Mn1 O6 Ti2 Zn1 (R3, #146); r²SCAN+U shifted to the HSE06 gap; ordinary index n$_o$ at 589 nm (E ⊥ c) 2.37; c-axis refractive index at 589 nm 2.23
K2 Na2 Np1 S4 (C2/m, #12); r²SCAN+rVV10 shifted to the HSE06 gap; refractive index at 589 nm for light polarized at 25° to a 1.94; n$_b$(589 nm) 2.06; principal refractive index at 589 nm (axis inclined 62° to c) 2.11
mullite-type Bi$_2$Ga$_4$O$_9$; r²SCAN shifted to the HSE06 gap; refractive index for 589 nm light polarised parallel to the a-axis 2.08; n$_b$(589 nm) 2.09; c-axis refractive index at 589 nm 2.05; vs experiment: refractive index = 2.089 (at 580 nm, least principal value, prism method), refractive index = 2.113 (at 580 nm, middle principal value, prism method)
O8 P2 Sn3 (P2$_1$/c, #14); r²SCAN shifted to the HSE06 gap; principal refractive index at 589 nm (axis inclined 28° to c) 1.85; n$_b$(589 nm) 1.87; refractive index at 589 nm for light polarized at 31° to a 1.91
CeUO5 (C2/c); r²SCAN shifted to the HSE06 gap; c-axis refractive index at 589 nm 2.16; n$_b$(589 nm) 2.31; n(589 nm) for E ⊥ bc 2.45
Ag3 As1 Se3 (C2/c, #15); r²SCAN shifted to the HSE06 gap; refractive index at 589 nm nearly normal to the ab plane 3.18; refractive index at 589 nm for light polarized at 6° to a 3.61; n$_b$(589 nm) 3.81
CaHPO$_3$·H$_2$O (P2$_1$/c, #14); r²SCAN+rVV10 shifted to the HSE06 gap; n$_b$(589 nm) 1.59; refractive index for 589 nm light polarised parallel to the a-axis 1.61; RI (λ = 589 nm, ⊥ ab plane) 1.63
Ba1 K1 O4 V1 (Pnma, #62); r²SCAN shifted to the HSE06 gap; refractive index for 589 nm light polarised parallel to the a-axis 1.88; n$_b$(589 nm) 1.88; c-axis refractive index at 589 nm 1.87
As1 K1 O3 (P$\bar{1}$, #2); r²SCAN shifted to the HSE06 gap; principal refractive index at 589 nm (axis inclined 37° to c) 1.60; principal refractive index at 589 nm (axis inclined 53° to c) 1.60; refractive index at 589 nm for light polarized at 38° to a 1.64
Ni1 Pa1 Pb2 S5 (Cmc2$_1$, #36); r²SCAN shifted to the HSE06 gap; refractive index for 589 nm light polarised parallel to the a-axis 3.56; n$_b$(589 nm) 3.58; c-axis refractive index at 589 nm 3.02
C$_{10}$H$_{16}$O$_4$ (P2$_1$, #4); r²SCAN+rVV10 shifted to the HSE06 gap; principal refractive index at 589 nm (axis inclined 44° to c) 1.57; refractive index at 589 nm for light polarized at 21° to a 1.61; n$_b$(589 nm) 1.62
LiCmTe$_2$ (R$\bar{3}$m, #166); r²SCAN+rVV10 shifted to the HSE06 gap; ordinary index n$_o$ at 589 nm (E ⊥ c) 3.56; c-axis refractive index at 589 nm 3.18
Ti2BrCl3 (Pmn21); r²SCAN+U+rVV10 shifted to the HSE06 gap; refractive index for 589 nm light polarised parallel to the a-axis 2.07; n$_b$(589 nm) 2.00; c-axis refractive index at 589 nm 1.86
CaCoO3 (P-1); r²SCAN+U shifted to the HSE06 gap; principal refractive index at 589 nm (axis inclined 60° to c) 2.42; refractive index for 589 nm light polarised at an angle of 28° to the b-axis 2.48; refractive index at 589 nm for light polarized at 9° to a 2.81
CsRbMoSeS2 (C2/m); r²SCAN+rVV10 shifted to the HSE06 gap; n$_b$(589 nm) 2.02; refractive index at 589 nm for light polarized at 20° to a 2.24; principal refractive index at 589 nm (axis inclined 57° to c) 3.35
Bi4 S9 Y2 (P$\bar{3}$c1, #165); r²SCAN shifted to the HSE06 gap with spin–orbit coupling; ordinary index n$_o$ at 589 nm (E ⊥ c) 4.14; c-axis refractive index at 589 nm 4.31